First-principles data

| Crystal | Symmetry | Case | Theory | Remark | Result | expt. |
|---|---|---|---|---|---|---|
| 4H-ZnS | - | under biaxial strain of +1% in the (11-20) plane | v2-sregTM | - | median energy of the optical transitions 6.303 eV | - |
| Cd3ZnS2Te2 | R3m | (0001) biaxial strain, ε∥ = +1%, ε⊥ = 0 | r2SCAN | - | energy relative to the unstrained cell 2.061 meV/atom; mean in-plane stress, positive in tension 1.127 GPa | - |
| Pb3TeSeI2 | Cm | - | SevenNet-0 (machine-learned potential) | - | volume 40.4 Å³/atom | - |
| Ca4Sn2S3O5 | Pm | under biaxial strain of -1% in the (001) plane | PBEsol | - | mean electron mass 0.32 m_e | - |
| HfZr3Sb2P2 | P3m1 | - | PBEsol | without LO-TO splitting | top optical phonon 387 cm-1 | - |
| SNF | P-421c | - | r2SCAN+D3(BJ) | doubtful: two programs disagree under rev-vdW-DF2 | lattice constant a 9.029 Å; lattice constant c 4.132 Å; longest distance from N to its first shell of neighbours 1.647 Å | a = 9.193, c = 4.299 Å (structure refinement) |
| Zr4Co3NiSi4 | I-42m | - | r2SCAN | - | net moment 0.25 μB/atom | - |
| TiCr2S6 | C2/m | -1.5% [010] uniaxial strain | r2SCAN+SOC | - | density of states within about 0.2 eV of the Fermi level 0.388 states/eV per atom; largest spin moment on one atom 2.706 μB; largest orbital moment on one atom, in size 0.017 μB | - |
| Sn2Ge7Si | Cm | - | PET-OMAD-S (machine-learned potential) | - | volume 24.6 Å³/atom | - |
| LaOs2Ge2 | I4/mmm | at the lattice parameters of PuOs2Ge2 | HSE06 | - | density of states within about 0.2 eV of the Fermi level 0.359 states/eV per atom | - |
| Ba4Zr3Se10 | I4/mmm | - | PBEsol | - | volume 29.0 Å³/atom | - |
| Pb7SnTe8 | Fm-3m | - | GW (G0W0@r2SCAN) | - | calculated band gap 0.70 eV | - |
| IrNiCu2 | C2/m | -2% biaxial strain in the (100) plane | vdW-DF-cx | - | density of states within about 0.2 eV of the Fermi level 0.922 states/eV per atom; mean Fermi velocity 3.020 10⁵ m/s | - |
| MnPdPtO6 | P-31m | - | revPBE0 | not the ground state; doubtful: it includes the strain energy of another functional's geometry | energy relative to the P312 order 5.632 meV/atom | - |
| C7H6N4Se | P-1 | - | TASK | doubtful | hole mass (harmonic mean over directions) 2.453 m_e | - |
| TiNi | P4/nmm | - | RPA@r2SCAN | - | energy of formation -0.25 eV/atom | TiNi (CsCl type, Pm-3m): formation enthalpy = -15.9 kcal/mol (298 K) |
| CdZn5S4Te2 | R3 | - | r2SCAN | - | hole mass (harmonic mean over directions) 0.366 m_e; shear modulus (Hill average) 28.29 GPa; Young's modulus (Hill average) 74.00 GPa; elastic constant C11 104.8 GPa; elastic constant C12 47.89 GPa | - |
| CaPdCl6 | R-3m | - | M05-2X | doubtful: the run may have ended in a false, metastable or unconverged electronic or spin state | calculated band gap 4.49 eV | - |
| C10H12N2O8Se2 | P-1 | - | r2SCAN0 | - | calculated smallest direct gap 6.221 eV | - |
| BaCa3Rh6Cu2 | R3m | -1.2% [0001] uniaxial strain | HSE06 | - | density of states within about 0.4 eV of the Fermi level 0.615 states/eV per atom; energy relative to the unstrained cell 1.029 meV/atom; uniaxial stress, positive in tension -1.579 GPa | - |
| AlN | Fm-3m | -1% uniaxial strain along [110] | HSE06 | - | mean electron mass 0.38 m_e | - |
| RbCoBiCl6 | P312 | AFM stacking of FM (10-11) layers | HSE06 | doubtful: the cells may be in different spin or electronic states, so their differences needn't come from the stated change | calculated band gap 4.16 eV | - |
| Rh7Ge | Pmm2 | - | r2SCAN | - | density of states within about 0.2 eV of the Fermi level 1.217 states/eV per atom | - |
| Sb4SSeTe4 | - | 2D slab | PBEsol | - | calculated smallest direct gap 0.839 eV | - |
| RbCuF6 | R-3 | - | LDA | - | calculated smallest direct gap 0.655 eV | - |
| Zn4HfGeO8 | C2/m | - | SevenNet-l3i5+D3(BJ) (machine-learned potential) | - | lowest optical phonon at the zone centre (negative if imaginary) 50.28 cm⁻¹ | - |
| VAs | I41md | - | r2SCAN | - | reflectance at 589 nm 48.28 %; refractive index at 589 nm 3.569; refractive index at 193 nm 1.658; extinction coefficient at 193 nm 2.941 | - |
| SrFe2Se4 | I4/m | under biaxial strain of +0.8% in the (001) plane | r2SCAN | doubtful | energy relative to the unstrained cell 0.551 meV/atom; mean in-plane stress, positive in tension 0.492 GPa | - |
| Hf3Co2Ni2Si5 | Pmm2 | - | PBEsol | - | density of states within about 0.4 eV of the Fermi level 0.590 states/eV per atom | - |
| Sc4CoRh5Sn4 | Pm | - | PBEsol | - | calculated band gap 0.00 eV | - |
| RbKHgSb | P-6m2 | - | MS-B86bl | - | energy of formation -0.28 eV/atom | - |
| TiZr15 | Pm-3m | - | HSE06 | - | energy of formation 0.20 eV/atom | - |